First-principles data

Crystal; Symmetry; Case; Method; Result; measured
TiWAl; Fmm2; -; PBE; near-Fermi-level density of states (DOS, window half-width ≈ 0.2 eV) 0.836 states/eV per atom; -
1T-TiSe2; P-3m1; -; r²SCAN; "near-Fermi-level density of states (DOS, window half-width ≈ 0.2 eV) 0.201 states/eV per atom; average band velocity magnitude at E_F 3.220 10⁵ m/s"; -
HfTi₃Si₂Ge₂; Pm; at 3 GPa; LAK; near-Fermi-level density of states (DOS, window half-width ≈ 0.2 eV) 0.236 states/eV per atom; -
Al₂NP; R3̄m; -0.75% uniaxial strain along [1-100]; PBEsol; "near-Fermi-level density of states (DOS, window half-width ≈ 0.2 eV) 0.208 states/eV per atom; average band velocity magnitude at E_F 8.242 10⁵ m/s; E_strain 0.089 meV/atom; axial stress under uniaxial loading (tensile positive) -0.517 GPa"; -
alpha-cobalt metal; P6₃/mmc; +1.2% biaxial strain in the (0001) plane; LDA; "near-Fermi-level density of states (DOS, window half-width ≈ 0.2 eV) 0.915 states/eV per atom; spin polarisation near the Fermi level -50.66 %; highest spin moment of any atom 1.577 μ_B"; unstrained Co (P63/mmc): ordered moment = 1.71 μB (powder, for Co)
FePtB₂; Imma; -; PBE; "near-Fermi-level density of states (DOS, window half-width ≈ 0.2 eV) 0.531 states/eV per atom; spin polarisation near the Fermi level -50.86 %; highest spin moment of any atom 0.775 μ_B"; -
MgAgCd2; Fm-3m; -; PBE; "near-Fermi-level density of states (DOS, window half-width ≈ 0.2 eV) 0.271 states/eV per atom; average band velocity magnitude at E_F 13.03 10⁵ m/s; second-order elastic constant C11 49.97 GPa; second-order elastic constant C12 59.90 GPa; second-order elastic constant C44 39.42 GPa; direction-averaged ω_p 7.976 eV"; -
Zr₆TiTe₂; P6̄2m; -; PBEsol; near-Fermi-level density of states (DOS, window half-width ≈ 0.2 eV) 0.772 states/eV per atom; -
NbVC; P3m1; -; PBEsol; "near-Fermi-level density of states (DOS, window half-width ≈ 0.2 eV) 0.569 states/eV per atom; average band velocity magnitude at E_F 2.245 10⁵ m/s"; -
ordered MoGe₀.₅Si₁.₅; Amm2; on the lattice of Ta2GeSi3; PBEsol; near-Fermi-level density of states (DOS, window half-width ≈ 0.2 eV) 0.146 states/eV per atom; -
NbN; Fm-3m; -; rVV10; "near-Fermi-level density of states (DOS, window half-width ≈ 0.2 eV) 0.484 states/eV per atom; average band velocity magnitude at E_F 8.048 10⁵ m/s"; -
Ir₂PtNiSi₄; Pm; -2.4% biaxial strain in the (100) plane, other dimensions held; PBE; "near-Fermi-level density of states (DOS, window half-width ≈ 0.2 eV) 0.242 states/eV per atom; average in-plane stress (tensile positive) -11.55 GPa"; -